Computed values

With PBEsol, we obtain for GaAl2P3 (I-4m2) a G_H of 47.97 GPa, a Hill-averaged Young's modulus of 121.4 GPa, a c11 of 160.0 GPa, a c12 of 34.82 GPa and a c13 of 64.22 GPa. With HSE06@PBE, we obtain for ordered ZnS0.5Se0.5 (Pmn21) a calculated E_g of 2.44 eV. With HSE06, we obtain for MnBiTe3 (C2/m) a magnetization M of 0.00 μ_B/atom. Calculations on Al1 N1 (F-43m) with GW (G0W0@PBE) yield a calculated E_g (direct) of 5.426 eV. Experiment gives Al1 N1 (F-43m) a smallest direct gap of 5.93 eV (film, spectroscopic ellipsometry). With r2SCAN, we obtain for rock-salt GeS (Fm-3m) (at 5 GPa) an a-axis lattice constant of 5.275 Å, a volumetric mass density of 4.738 g/cm3, a mean distance to the closest neighbouring atom of 2.637 Å, a minimum first-shell coordination distance d_min of S of 2.637 Å, a first-shell S bond distance (max.) of 2.637 Å and a volume change of -6.210 %. As measured, GeS (amorphous) at ambient pressure has a density of 3.31 g/cm³. With r2SCAN, we obtain for As1 Ba3 Bi1 (P63/mmc) (remark: doubtful: it includes the strain energy of another functional's geometry) a heat of formation of -1.04 eV/atom. Calculations on Ca1 Mn2 Sb2 (P-3m1) (external pressure of 2 GPa) with PBE yield a volume per atom of 24.6 A^3/atom. Calculations on IrCo2Ni (P3m1) with PET-OMat-S (machine-learned potential) yield a c44 of 83.73 GPa, a Voigt-Reuss-Hill Poisson ratio ν_VRH of 0.294, an aggregate compressional wave velocity V_P of 5.301 km/s, a transverse acoustic velocity v_T in polycrystalline form of 2.864 km/s and a Debye temperature from elastic constants of 414.8 K. With r2SCAN, we obtain for Al2 Bi1 La1 O6 (P4/mmm) (remark: doubtful: it includes the strain energy of another functional's geometry) a heat of formation of -2.98 eV/atom. With PBE, we obtain for ordered Ta0.25Nb0.75Bi (Pmm2) a volume per atom of 23.3 A^3/atom. Calculations on O2 Sn1 (P21/c) (constrained to the TiO2 lattice) with PBEsol yield a mean distance to the closest neighbouring atom of 1.983 Å and an average distance from the Sn site to its 7 nearest neighbors of 2.054 Å. With PBE, we obtain for B4 Co5 Dy3 Fe6 (P6/mmm) a heat of formation of -0.33 eV/atom. Calculations on Hg6 S2 Se3 Te1 (P3m1) with Stillinger-Weber (force field) yield a volume per atom of 27.9 A^3/atom. Calculations on Ag1 P2 Y1 Zn1 (P3m1) with PBEsol yield a c33 of 156.3 GPa, a c44 of 28.60 GPa, a Voigt-Reuss-Hill Poisson ratio ν_VRH of 0.305, an aggregate compressional wave velocity V_P of 5.120 km/s, a transverse acoustic velocity v_T in polycrystalline form of 2.711 km/s and a Debye temperature from elastic constants of 340.1 K. With PBE, we obtain for Br1 Cl5 Na6 (Cmmm) ((010) plane strained biaxially by -1.5%) (remark: without LO-TO splitting) a highest phonon wavenumber at q = 0 (without LO–TO splitting) of 214 cm-1. Calculations on a 2D sheet of Bi1 S1 Sb1 Te2 with LDA (remark: doubtful) yield an electron affinity (EA) of 5.10 eV. Calculations on Co2 Fe3 Pt1 (Cmmm) with MACE-MPA-0 (machine-learned potential) (remark: doubtful: it relaxed to a cell whose proportions differ from the given one's by over 8%) yield a bulk elastic modulus of 215 GPa. With LDA, we obtain for N5 Nb2 Ti3 (R-3m) (external pressure of 3 GPa) a volume change of -0.890 %. With PBE, we obtain for Co4 Ge6 La3 Pt2 (P4mm) a volume per atom of 18.1 A^3/atom. Calculations on SnSi3O8 (C2) with PBE yield a bulk elastic modulus of 11 GPa. With optB88-vdW, we obtain for Hf1 O8 V1 W2 (P-4m2) a DOS near E_F (about ±0.4 eV) of 0.426 states/eV per atom, an electron spin polarization in an energy window around E_F of 10.37 % and a maximum local spin moment of 1.413 Bohr magnetons. With MACE-MPA-0 (machine-learned potential), we obtain for Al1 Fe2 Mo1 (Fm-3m) a volume per atom of 12.6 A^3/atom. Calculations on CuVS2 (P-3m1) with MACE-MPA-0 (machine-learned potential) (remark: not the ground state) yield a volume per atom of 14.5 A^3/atom. With LDA, we obtain for As1 Cd2 Cl1 (P3m1) a lowest q = 0 optical phonon frequency ν_opt (minus sign if imaginary) of 27.61 cm-1. Calculations on BaSrTi2O6 (Fm-3m) (at 2.5 GPa) with PBE yield a volume per atom of 12.5 A^3/atom. With HSE06@PBE, we obtain for ordered MoS0.5Se0.5Te (P3m1) ((0001) plane strained biaxially by -0.75%) a calculated E_g of 0.82 eV. Calculations on Ba2SrO3 (P-3m1) (at 3 GPa) with SevenNet-l3i5 (machine-learned potential) yield a volume per atom of 19.8 A^3/atom. Calculations on Ge2 Ir3 Mo3 Si1 (P-6) with PET-OMat-S (machine-learned potential) (remark: without LO-TO splitting) yield a highest phonon wavenumber at q = 0 (without LO–TO splitting) of 431 cm-1. With PBE, we obtain for delafossite CuAlO2 (R-3m) ((0001) plane strained biaxially by -0.8%) (remark: doubtful) a m_h* (harmonic average over directions) of 2.044 mₑ. When unstrained CuAlO2 (delafossite 3R, R-3m) is measured, the hole mass is 0.6 m_e (single crystal, in the basal plane, 300 K, ARPES). With PBEsol, we obtain for ordered Sn0.125Si0.375Ge0.5 (P-4m2) an a-axis lattice constant of 4.017 Å, a c-axis length of 11.42 Å, a volumetric mass density of 4.447 g/cm3 and a mean distance to the closest neighbouring atom of 2.443 Å. With PBEsol, we obtain for Cr2 Mg1 O4 (I41/amd) (+3% (001) biaxial strain, out-of-plane dimension fixed) a conduction-band effective mass of 0.88 mₑ. Calculations on Hf3V2N5 (Immm) with PBEsol yield a magnetization M of 0.25 μ_B/atom.